Computed values

## Si2CGe [P3m1, no. 156]
vdW-DF results
enthalpy of formation: 0.3 eV per atom

## Cd5PbTe6 [C2/m, no. 12]
revTPSS results
remark: doubtful: it includes the strain energy of another functional's geometry
enthalpy of formation: -0.3 eV per atom

## CoAgAl [F-43m, no. 216]
SevenNet-l3i5 (machine-learned potential) results
remark: not the ground state
enthalpy of formation: 0.4 eV per atom

## SbBN2 [P-6m2, no. 187]
DFT-LDA results
enthalpy of formation: 1.3 eV per atom

## BaTaO3 [Pm-3m, no. 221]
GGA-PBE results
enthalpy of formation: -2.9 eV per atom

## Mg2CdSn2S5 [I4/mmm, no. 139]
GGA-PBE results
enthalpy of formation: -0.8 eV per atom

## MnFeF4 [Cmmm, no. 65]
GGA-PBEsol results
enthalpy of formation: -2.1 eV per atom

## HfW2N3 [P-3m1, no. 164]
PET-OMAD-S (machine-learned potential) results
enthalpy of formation: -0.6 eV per atom

## In3Al4As3Sb4 [R3m, no. 160]
GGA-PBE results
enthalpy of formation: -0.2 eV per atom

## marcasite-type iron diselenide [Pnnm, no. 58]
GGA-PBE results
remark: doubtful: it includes the strain energy of another functional's geometry
enthalpy of formation: -0.3 eV per atom
expt.: formation enthalpy -109 kJ/mol (give or take 0.052, at 298 K)

## Ca2RuMnO6 [P21/c]
PBE+U results
enthalpy of formation: -2.4 eV per atom

## EuFe2PAs [I4mm, no. 107]
SevenNet-0 (machine-learned potential) results
enthalpy of formation: -0.8 eV per atom